Computed values

wurtzite HgS, initialized in the wurtzite phase
functional: DFT-LDA
V/N: 24.2 Å³/atom
experiment: HgS (F-43m): volume = 25.05 Å³/atom (diffraction)

2H-CuAlO2 in P6_3/mmc, biaxial ε∥ = +2.4%, (0001) plane
functional: PBEsol+D3
V/N: 10.2 Å³/atom
experiment: unstrained CuAlO2 (P63/mmc): volume = 9.99 Å³/atom (diffraction)

SiGe5P8 in Pm
functional: MACE-MPA-0 (machine-learned potential)
V/N: 22.6 Å³/atom

Ge1 Mg1 O6 Si1 Zn1 in R3, biaxial ε∥ = +3%, (0001) plane
functional: PET-OMat-S+D3(BJ) (machine-learned potential)
V/N: 9.9 Å³/atom